thortveitite (Sc2Si2O7), under biaxial strain of +1% in the (001) plane by rigid-ion Morse (force field) -> volume per atom 12 Å3/atom [measured: unstrained Sc2Si2O7 (C2/m): volume 11.47 Å³/atom (diffraction)]
LuAlO3 (Imma) by PBEsol -> volume per atom 10 Å3/atom
ZrSnO4 (Cmmm), under biaxial strain of -3% in the (010) plane by r²SCAN+rVV10 -> volume per atom 12 Å3/atom
InBAs2 (R3m) by PET-OMAD-S (machine-learned potential) -> volume per atom 20 Å3/atom
ordered NiTe0.5Se0.5 (P-6m2) by PET-OMat-S (machine-learned potential) -> volume per atom 17 Å3/atom
ordered GaSe0.25S0.75 (P-3m1), P-3m1-type order, 0% pairs of dissimilar atoms by PET-OMat-S+D3(BJ) (machine-learned potential) -> volume per atom 22 Å3/atom
Ir2PtPdSi4 (Pm) by PBEsol -> volume per atom 14 Å3/atom
TiMn2Ir5C2 (P4/mbm) by PBE -> volume per atom 13 Å3/atom
La2YLuO6 (Pm), uniaxial strain ε = -3% along [001] by PBE -> volume per atom 15 Å3/atom
CuAl (Pm-3m) by LAK -> volume per atom 13 Å3/atom [measured: CuAl (C2/m): volume 14.03 Å³/atom (diffraction)]
Pb3CdS4 (Pmmm), under biaxial strain of +2% in the (001) plane by PBE -> volume per atom 26 Å3/atom
LiAg3 (P63/mmc), under biaxial strain of +3% in the (0001) plane by PBE+D3(BJ)-ATM -> volume per atom 17 Å3/atom
Hg2AuBi (F-43m), under 6 GPa pressure by PET-OMat-S (machine-learned potential) -> volume per atom 23 Å3/atom
Ba2SrTi3O9 (P3m1), uniaxial strain ε = -1% along [1-100] by MACE-MPA-0+D3(BJ) (machine-learned potential) -> volume per atom 13 Å3/atom
NiSi2 (Fm-3m) by LDA -> volume per atom 13 Å3/atom [measured: volume 13.17 Å³/atom (diffraction)]
chalcopyrite CdSiAs2 by PBEsol -> volume per atom 24 Å3/atom